Simulation summary

Crystal  Symmetry  System  experiment  Method  Result
F4FeMn  Cmmm  -  -  PBEsol  theoretical density 4.185 g/cm³; mean nearest-neighbour distance 2.033 Å; unit cell dimension a 6.739 Å; b-axis length 6.772 Å; c 3.248 Å; average distance from the Fe site to its 6 nearest neighbors 2.068 Å
IrTaV  Pnma  -  -  PBEsol  theoretical density 15.28 g/cm³; mean nearest-neighbour distance 2.498 Å; unit cell dimension a 6.518 Å; b-axis length 3.864 Å; c 7.322 Å; average distance from the V site to its 9 nearest neighbors 2.615 Å
HfS4Sn  P-3m1  -  -  PBE+D3(BJ)  theoretical density 5.322 g/cm³; mean nearest-neighbour distance 2.561 Å; unit cell dimension a 3.636 Å; c 11.60 Å; average distance from the Hf site to its 6 nearest neighbors 2.548 Å
Bi2Ni  P31m  -  -  PBEsol  theoretical density 11.31 g/cm³; mean nearest-neighbour distance 2.640 Å; unit cell dimension a 6.257 Å; c 6.194 Å; average distance from the Ni site to its 8 nearest neighbors 2.691 Å
Al2B3Cs3Nb  P-62m  -  -  PBE  theoretical density 4.170 g/cm³; mean nearest-neighbour distance 2.717 Å; unit cell dimension a 6.588 Å; c 6.124 Å; average distance from the B site to its 3 nearest neighbors 2.196 Å
InTe4V  P-6m2  collinear AFM, moments changing sign from one (0001) plane to the next  -  PBE+D3(BJ)  theoretical density 7.085 g/cm³; mean nearest-neighbour distance 2.870 Å
Al2GaN3  Cm  Cm chemical order, 39% hetero-pairs  -  PBEsol  theoretical density 4.261 g/cm³; mean nearest-neighbour distance 1.899 Å; unit cell dimension a 11.48 Å; b-axis length 3.136 Å; c 7.419 Å; conventional unit cell angle β 104.8 °
GeSnV2  P3m1  -  -  PBE  theoretical density 6.225 g/cm³; mean nearest-neighbour distance 2.565 Å; unit cell dimension a 3.062 Å; c 9.631 Å; average distance from the V site to the atoms in its nearest-neighbour shell 2.497 Å
Li2Nb2O7Pb  I4/mmm  -  -  PBE  theoretical density 5.901 g/cm³; mean nearest-neighbour distance 2.051 Å; unit cell dimension a 3.990 Å; c 18.34 Å; average distance from the Pb site to its 12 nearest neighbors 2.818 Å
wurtzite InP  P63mc  -  InP (P63mc): a = 4.142, c = 6.801 Å (nanostructure, X-ray diffraction); InP (cubic -43m, F-43m): density = 4787 kg/m³  PBE  theoretical density 4.581 g/cm³; mean nearest-neighbour distance 2.577 Å; unit cell dimension a 4.206 Å; c 6.900 Å; average distance from the P site to its 4 nearest neighbors 2.580 Å
Mg2TiB6  Cmmm  -  -  PBEsol  theoretical density 3.301 g/cm³; mean nearest-neighbour distance 1.972 Å; unit cell dimension a 3.054 Å; b-axis length 15.86 Å; c 3.352 Å; average distance from the Ti site to its 12 nearest neighbors 2.423 Å
SeSn2Te3  P3m1  -  -  PBE+D3(BJ)  theoretical density 6.573 g/cm³; mean nearest-neighbour distance 2.970 Å; unit cell dimension a 4.036 Å; c 12.52 Å; average distance from the Sn site to its 6 nearest neighbors 3.035 Å
NaCuHg  P-6m2  -  -  PBE  theoretical density 7.367 g/cm³; mean nearest-neighbour distance 2.851 Å; unit cell dimension a 4.643 Å; c 3.466 Å; average distance from the Cu site to its 3 nearest neighbors 2.681 Å
Si2Th  Fm-3m  -  Si2Th (α, I41/amd): density = 7.96 g/cm³  r2SCAN  theoretical density 6.050 g/cm³; mean nearest-neighbour distance 2.951 Å; unit cell dimension a 6.814 Å; smallest separation between any thorium atom and another atom 2.951 Å
Cu4ScY3  Im-3m  ε_biax = +3% in the (001) plane  -  PBE  theoretical density 5.629 g/cm³; mean nearest-neighbour distance 3.006 Å; d_min(Y–first shell) 3.006 Å; d_max from Y to its first coordination shell 3.006 Å; strain component in the direction normal to (001) -2.552 %
KNbSe3  R3m  -  -  r2SCAN  theoretical density 4.425 g/cm³; mean nearest-neighbour distance 2.631 Å; unit cell dimension a 7.231 Å; c 9.171 Å; average distance from the Se site to the atoms in its nearest-neighbour shell 2.384 Å